Calculations on Hf2CrN [P63/mmc, hexagonal] with MACE-MPA-0 (machine-learned potential) (remark: not the ground state) yield a heat of formation of -0.6 eV per atom.
With N12-SX, we obtain for Pb2Hg2Se3Te [P3m1] a mean atomic volume of 36 Å3/atom.
With vdW-DF2, we obtain for hexagonal diamond Sn (biaxial ε_∥ = -1%, (0001) plane) (remark: without LO-TO splitting) a top zone-centre optical mode of 166 cm-1. In the lab, unstrained Sn (beta-Sn, body-centred tetragonal, I41/amd) shows a highest zone-centre phonon of 125.1 cm⁻¹ (300 K, Raman scattering).
With CAM-B3LYP, we obtain for Cu2CdGeS2Se2 [Fmm2] (-1.2% biaxial strain in the (001) plane) a calculated VBM–CBM gap of 3.9 eV.
With HSE, we obtain for Ba4SrO5 [I4/m, tetragonal] (+1.12% [110]/[001] shear strain) a calculated lowest direct bandgap of 3.486 eV.
With HSE, we obtain for RuPtGa2 [Fm-3m, cubic] a DOS within ~0.2 eV of E_F of 0.264 states/eV per atom.
Calculations on In2Ga2S3Se [P3m1, trigonal] (under an applied pressure of 1.5 GPa) with r²SCAN50 yield a calculated lowest direct bandgap of 4.284 eV.
Calculations on Sc3InAl2N6 [P3m1, trigonal] with BLYP (remark: doubtful: it includes the strain energy of another functional's geometry) yield a heat of formation of -1.4 eV per atom.
With GW (G₀W₀@HSE06), we obtain for rutile GeO2 (uniaxial [001] strain of -2%) a calculated lowest direct bandgap of 5.033 eV. Measurements on unstrained GeO2 (rutile, P42/mnm) find a band gap of 4.68 eV.
Calculations on SnZnSe2 [R3m, rhombohedral] (under an applied pressure of 1 GPa) with r²SCAN0 yield a calculated VBM–CBM gap of 1.6 eV.
With PET-MAD-S 1.6 (machine-learned potential), we obtain for LuHfZr2N [P4/mmm, tetragonal] a lowest Γ-point phonon frequency excluding acoustic modes (imaginary reported as negative) of 118.4 cm-1.
With r²SCAN, we obtain for Be2CdSe2Te [Cmc21, orthorhombic] a reciprocal of the direction-averaged inverse hole effective mass of 0.344 m_e.
With r²SCAN, we obtain for Ta2Mo4CrWN4 [I4mm, tetragonal] a heat of formation of -0.6 eV per atom.
With r²SCAN+rVV10, we obtain for Sn2ZrS2Se4 [P-3m1] a mass per unit volume of 5.182 g/cm³, a mean nearest-neighbour (NN) spacing of 2.662 Å, a unit-cell edge length a of 3.772 Å, a cell length c of 18.42 Å and a mean distance between the zirconium site and the 6 closest atoms of 2.588 Å.
Calculations on YNaSe2 [P-3m1, trigonal] with PET-OMat-S+D3(BJ) (machine-learned potential) yield a heat of formation of -1.7 eV per atom.
With revM06, we obtain for Ga3Al3P2As4 [P3m1, trigonal] a calculated VBM–CBM gap of 3.2 eV.